DFT results

* cubic FeGaMn2: DFT-LDA (remark: doubtful) net magnetization 0.27 μB/atom; vs experimental value: FeGaMn2 (tetragonal Heusler (D0_22-type), I4/mmm): saturation moment per atom = 0.1775 μB (5 K, magnetometry)
* WAl [Fd-3m]: HSE06 hybrid DFT electronic DOS in a window of about ±0.4 eV centered on the Fermi energy 0.219 states/eV per atom
* Cu3Mg3S4Te2 [#156], P = 2 GPa: HSE06 hybrid DFT volume 21.9 A^3/atom
* In2MgS2SeTe [#1]: DFT (PBEsol) hole conductivity effective mass (directional harmonic mean) 0.306 m0, Voigt–Reuss–Hill shear modulus 14.47 GPa, VRH-averaged elastic modulus E 37.29 GPa, Poisson's ratio (Voigt–Reuss–Hill average) 0.289, speed of sound (longitudinal, polycrystalline) 3.317 km/s
* RbScZnBr4Cl2 [C2]: SevenNet-l3i5+D3(BJ) (machine-learned potential) bulk modulus B 18 GPa
* GaTiZr4 [#123]: r²SCAN+rVV10+SOC electronic DOS in a window of about ±0.4 eV centered on the Fermi energy 1.142 states/eV per atom
* Li2Na2O4Sn [#12], uniaxial strain ε = -1.5% along [100]: DFT (PBEsol) lowest Γ-point phonon frequency excluding acoustic modes (imaginary reported as negative) 155.1 1/cm, mean clamped-ion dielectric constant 3.227, directionally averaged long-wavelength refractive index 1.796
* GeTi5 [#65], at the lattice parameters of Ti5Sn: GAM electronic DOS in a window of about ±0.2 eV centered on the Fermi energy 1.400 states/eV per atom
* BiGaO6W [#149]: r2SCAN meta-GGA ΔE_f -1.96 eV atom⁻¹
* AuPt2Zn3 [#123]: WC electronic DOS in a window of about ±0.2 eV centered on the Fermi energy 0.264 states/eV per atom
* TiAl [Pnma]: r2SCAN meta-GGA electronic DOS in a window of about ±0.2 eV centered on the Fermi energy 0.560 states/eV per atom, Voigt–Reuss–Hill shear modulus 73.88 GPa, VRH-averaged elastic modulus E 184.7 GPa, total energy with respect to the P4/mmm structure 24.47 meV per atom, Poisson's ratio (Voigt–Reuss–Hill average) 0.250, speed of sound (longitudinal, polycrystalline) 7.566 km/s; vs experimental value: TiAl (P4/mmm): shear modulus = 58.5 GPa (single crystal, relaxed, resolved on {111}<11-2> slip system, from measured elastic constants), Young's modulus = 176 GPa (polycrystal, 298 K, stoichiometric binary); TiAl (γ, P4/mmm): Poisson's ratio = 0.238
* chalcopyrite BCuSe2 [#122], uniaxial strain ε = -4.5% along [001]: r2SCAN meta-GGA a 5.377 Å, lattice parameter c 9.235 Å, density 5.779 g/cm^3, mean distance to the closest neighbouring atom 2.155 Å, minimum first-shell distance around Cu 2.391 Å, distance from Cu to its farthest first-shell neighbor 2.391 Å
* Na2CdSSe [Cm]: DFT (PBEsol) ω_max(Γ) of the simulation cell 288.6 1/cm
* C2Hf [#191]: HSE06 hybrid DFT ΔE_f 0.90 eV atom⁻¹
* In2KSe4Ta [#121]: DFT-LDA electron effective mass m* 0.87 m0
* L12 MnPt3 [#221], biaxial ε_∥ = -0.8%, (110) plane: r2SCAN meta-GGA lowest Γ-point phonon frequency excluding acoustic modes (imaginary reported as negative) 119.0 1/cm